| crystal | space group | case | experiment | method | remark | result |
|---|---|---|---|---|---|---|
| cadmium cyanamide | R-3m | - | volume 13.10 Å³/atom (diffraction) | DFT-PBEsol | - | volume 13.1 Å³/atom |
| AuAgCu2 | I4/mmm | - | - | DFT-PBEsol | - | bulk modulus 155 GPa |
| Br1 I1 Li4 O1 | I4mm | - | - | MGGAC | - | electron effective mass m* 0.95 mₑ |
| Ca1 In1 Zn1 | C2/m | - | - | WC | - | ΔHf -0.40 eV per atom |
| chalcopyrite ZnSiP2 | I-42d | +1% biaxial strain in the (100) plane | unstrained ZnSiP2 (I-42d): band gap 2.13 eV (77 K, pseudodirect or indirect, weak, E perpendicular to c, possibly defect-related, absorption) | DD-r²SCANH | - | calculated energy gap 2.06 eV |
| Ag1 La2 Y1 | P4mm | - | - | DFT-HSE06 | doubtful: it includes the strain energy of another functional's geometry | ΔHf -0.12 eV per atom |
| Al2 B4 N5 P1 | R3 | - | - | B3PW91 | - | calculated Eg^dir 5.212 eV |
| Ba4ZnCd | Cmmm | -4.5% biaxial strain in the (001) plane | - | r²SCAN+SOC | - | volume 42.7 Å³/atom |
| Cu1 Ga1 Zn2 | P4/mmm | - | - | r²SCAN+SOC | - | volume 14.2 Å³/atom |
| SiO2 | Ibam | -3.6% uniaxial strain along [100], other dimensions held | unstrained SiO2 (amorphous): electronic permittivity 2.13, refractive index 1.458 (fibre core) | DFT-r2SCAN | - | lowest optical-branch frequency at the BZ center (negative for an imaginary mode) -39.06 cm-1; average high-frequency dielectric constant 2.396; orientationally averaged refractive index in the long-wavelength limit 1.548 |
| Al3 Cd2 La6 Zn1 | Cmmm | - | - | PET-MAD-S 1.6 (machine-learned potential) | - | volume 28.3 Å³/atom |
| Bi1 Ni6 V1 | P4/mmm | - | - | DFT-r2SCAN | - | lowest optical-branch frequency at the BZ center (negative for an imaginary mode) 59.46 cm-1 |
| Fe1 Nb2 | P-3m1 | at p = 2.5 GPa | - | DFT-HSE06 | - | calculated energy gap 0.00 eV |
| titanium monoselenide | P63/mmc | uniaxial strain ∥ [0001]: +0.5% | - | DFT-PBEsol | - | density of states within about 0.2 eV of the Fermi energy 0.543 states/eV per atom; mean magnitude of the group velocity on the Fermi surface 2.500 10⁵ m/s; strain-induced change in total energy 0.177 meV/atom; uniaxial stress (tension positive) 1.014 GPa |
| Cs2 H9 Mg3 Rb1 | R-3m | - | - | LC-ωPBE | - | lowest optical-branch frequency at the BZ center (negative for an imaginary mode) 58.70 cm-1 |
| Ba1 Hf1 O8 P2 | P-3m1 | - | - | DFT-r2SCAN | - | electron effective mass m* 0.73 mₑ |